First-principles data

At the DFT (r2SCAN) level, intermetallic Ti$_{2}$CoCu (Fm$\bar{3}$m) shows a crystal density of 6.52 g/cm3, a decomposition energy ΔE$_{d}$ (compound minus competing phases) of 59 meV atom⁻¹, a cohesion energy of 4.70 eV/atom and a total DOS at the Fermi energy of 0.43 per eV per atom. According to hybrid DFT (HSE06), copper magnesium aluminum oxide (CuMg$_{30}$AlO$_{32}$) (P4/mmm) has a magnetization M of 0.00 μB per atom. At the hybrid DFT (HSE06) level, NaMgCdAlTe$_{4}$ (I$\bar{4}$) shows a theoretical band gap E$_{g}$ of 2.50 eV. According to DFT (r2SCAN), TeO3 (R-3c) has a shear elastic modulus of 116 GPa and an elastic modulus of 259 GPa. At the r2SCAN+rVV10 level, intermetallic HgGa$_{2}$ (P$\bar{3}$m1) shows a shear elastic modulus of 13 GPa and an elastic modulus of 36 GPa. According to DFT (r2SCAN), the (0001) surface of InGaTeO6 (P312) has a surface formation energy of 1.28 J m-2. At the DFT (r2SCAN) level, AlHF$_{2}$ (Cc) shows a V/N of 10.2 A^3/atom. At the r2SCAN with the coupling to phonons level, yttrium zirconium nitride (YZr$_{2}$N$_{3}$) (P4/nmm) (spin-orbit: if heavy) shows a Sommerfeld constant from r2SCAN with any spin-orbit coupling correction included of 7.00 mJ/(mol K²). According to DFT (r2SCAN), iron cobalt phosphide (Fe$_{2}$CoP$_{6}$) (P2/m) (remark: the magnetic order is undecided) has a magnetization M of 0.07 μB per atom. According to DFT (r2SCAN), ZrO2 (Pbcn) has a maximum zone-center phonon frequency without the nonanalytic correction of 768 cm⁻¹, a scattering efficiency S of the strongest band at Raman shifts from 120 to 400 cm⁻¹ of 83.2 10⁻⁹ per cm and steradian, a fraction of the full spectrum's integrated Raman intensity due to the strongest line from 120 to 400 cm⁻¹ of 9 % and a total Raman scattering efficiency in the 120–400 cm⁻¹ range (excluding LO modes) of 354.1 10⁻⁹ per cm and steradian. In the lab, ZrO2 (monoclinic, P21/c) shows a highest zone-centre phonon of 753 cm⁻¹ (powder, Raman spectroscopy). At the DFT (r2SCAN) level, Ti$_{6}$Ge$_{2}$N$_{9}$ (R$\bar{3}$m) shows a magnetization M of 0.00 μB per atom. At the DFT (r2SCAN) level, intermetallic La$_{6}$MgIn (Fm$\bar{3}$m) shows a compression modulus of 35 GPa.